crystal, space group, system, functional, remark, result, experiment
HfV2PtS8, C2/m, -, DFT-PBEsol, without LO-TO splitting, highest zone-center phonon frequency 350 cm-1, -
VMo2W3, P4/mmm, -, hybrid DFT (HSE06), -, formation energy -0.08 eV/atom, -
YNi2Al3, P6/mmm, on the lattice of YPd2Al3, DFT-PBEsol, -, density of states within about 0.2 eV of the Fermi level 0.540 states/eV per atom; largest spin moment on one atom 0.000 μB, -
ZrO2, Pca21, +1% biaxial strain in the (010) plane, DFT (r2SCAN), -, lowest optical phonon at the zone centre (negative if imaginary) 119.3 cm⁻¹; mean electronic relative permittivity 5.026; long-wavelength refractive index (mean over directions) 2.242, "unstrained ZrO2 (phase not stated): electronic permittivity 4.8 (from refractive index squared), refractive index 2.05 (at 525 nm, approximate, for 500-550 nm)"
SrNbNO2, Ima2, -, optB88-vdW, -, calculated band gap 0.54 eV, "SrNbNO2 (alloy, I4/mcm): band gap 1.9 eV (optical absorption edge)"
Ba2Ag5BiS6, C2/m, -, rev-vdW-DF2, doubtful: it includes the strain energy of another functional's geometry, formation energy -0.84 eV/atom, -
Ba2Mg2As2O, P63/mmc, -, DFT-PBEsol, -, hole mass (harmonic mean over directions) 0.508 m_e; shear modulus (Hill average) 31.04 GPa; Young's modulus (Hill average) 77.70 GPa; elastic constant C11 94.03 GPa; elastic constant C12 46.99 GPa, -
GeSb2Se4, R-3m, -2.25% uniaxial strain along [0001], DFT (LDA), -, calculated band gap 0.00 eV, -
LiAg3I4, I-42m, -, PET-MAD-S 1.6 (machine-learned potential), -, volume 34.8 Å³/atom, -
InGa3AlN5, R3m, -, DFT-PBEsol, -, hole mass (harmonic mean over directions) 0.474 m_e; shear modulus (Hill average) 89.64 GPa; Young's modulus (Hill average) 229.8 GPa; elastic constant C11 318.0 GPa; elastic constant C12 109.0 GPa, -
BN, P-6m2, "+1.5% uniaxial strain along [0001], other dimensions held", r2SCAN+rVV10, -, mean distance to the nearest neighbour 1.444 Å; shortest distance from B to its first shell of neighbours 1.444 Å; longest distance from B to its first shell of neighbours 1.444 Å, -
Nb3AsP2, P-6m2, -, DFT-PBEsol, -, bulk modulus 191 GPa, -
CaLaCuGa, F-43m, -, WC, -, density of states within about 0.2 eV of the Fermi level 0.698 states/eV per atom; mean Fermi velocity 4.321 10⁵ m/s, -
Ag2AuCoO4, Pm, -, r2SCANh, doubtful: it relaxed to a cell whose proportions differ from the given one's by over 8%, net magnetic moment 0.00 μB/atom, -
Ta2Mo, Cmcm, -, MACE-MPA-0 (machine-learned potential), -, volume 17.2 Å³/atom, -
ScTiS, P4/nmm, -, DFT (r2SCAN), -, density 3.811 g/cm³; mean distance to the nearest neighbour 2.529 Å; lattice constant a 3.605 Å; lattice constant c 8.376 Å; mean distance from the Ti site to its first shell of neighbours 2.500 Å, -
cubic perovskite CsMgCl3, -, -, SevenNet-0 (machine-learned potential), -, shear modulus (Hill average) 15.75 GPa; Young's modulus (Hill average) 40.22 GPa; elastic constant C11 48.26 GPa; elastic constant C12 20.87 GPa; elastic constant C44 17.30 GPa; Poisson's ratio (Hill average) 0.277, -
VFe3, Pm-3m, -, r2SCAN-L, doubtful, volume 11.8 Å³/atom, -
Ta3MoSi2, Fmm2, -, DFT-PBEsol, -, lowest optical phonon at the zone centre (negative if imaginary) 116.0 cm⁻¹; electron-phonon coupling constant λ 0.629; electrons' mean free path at 300 K 2.683 nm, -
Cu3Ni3Sn2, Fmmm, +3% biaxial strain in the (100) plane, DFT (r2SCAN), -, "density of states within about 0.2 eV of the Fermi level 0.543 states/eV per atom; mean in-plane stress, positive in tension 2.751 GPa", -
AlTaO4, Cmmm, -, DFT-PBEsol, -, volume 10.4 Å³/atom, AlTaO4 (C2/m): volume 11.73 Å³/atom (diffraction)
β1-Cu3Al, -, +1% biaxial strain in the (111) plane, MGGAC, -, density of states within about 0.2 eV of the Fermi level 0.259 states/eV per atom; mean Fermi velocity 12.15 10⁵ m/s, -
MgAg2Al2, C2/m, at 3 GPa, DFT (LDA), -, density of states within about 0.2 eV of the Fermi level 0.237 states/eV per atom, -
SiO2, P21/c, +0.75% biaxial strain in the (100) plane, MACE-MPA-0 (machine-learned potential), -, volume 15.8 Å³/atom, unstrained SiO2 (P3221): volume 12.55 Å³/atom (diffraction)
NaCd2GaSeS3, Cm, -, DFT-PBEsol, -, mean electronic relative permittivity 5.728; long-wavelength refractive index (mean over directions) 2.393, -
Mg3Pt6CoNi2, C2/m, -, DFT (r2SCAN), -, density of states within about 0.4 eV of the Fermi level 0.562 states/eV per atom; spin polarisation near the Fermi level -40.14 %; highest zone-centre vibration of the computed cell 361.1 cm⁻¹; largest spin moment on one atom 2.220 μB; energy of mixing from MgPt2Ni and MgPt2Co in the Cmmm structure 0.165 meV/atom, -
Li2Ta2SeS3, P3m1, +0.75% uniaxial strain along [1-100], DFT-PBEsol, -, lowest optical phonon at the zone centre (negative if imaginary) 44.88 cm⁻¹; mean electronic relative permittivity 11.86; long-wavelength refractive index (mean over directions) 3.443, -
LaCoAl4Ge2, R-3m, -, DFT (LDA), doubtful: it includes the strain energy of another functional's geometry, formation energy -0.48 eV/atom, -
H4NBr phase III, -, "+1.5% uniaxial strain along [100], other dimensions held", r2SCAN+D3(BJ), -, calculated smallest direct gap 4.880 eV, -
NbRu2Ni, P4/mmm, -, DFT-PBEsol, -, elastic Debye temperature 495.0 K, -
Rb2In2As2O, C2/m, -, hybrid DFT (HSE06), -, volume 28.0 Å³/atom, -
InGaPSb, Pmm2, -, hybrid DFT (HSE06), -, volume 27.1 Å³/atom, -